DFT results

PtBr3 (platinum bromide) (space group R-3) by r2SCAN+rVV10 -> cell volume per atom 26.9 Å3/atom [experiment: volume = 27.06 Å³/atom (diffraction)]
intermetallic Sc4CoPt2 (space group R-3m) by r²SCAN -> cell volume per atom 18.9 Å3/atom
Sc3O (scandium oxide) (space group P6322) by r²SCAN -> cell volume per atom 17.8 Å3/atom
intermetallic LaAg4Ga (space group F-43m) by r²SCAN -> cell volume per atom 20.5 Å3/atom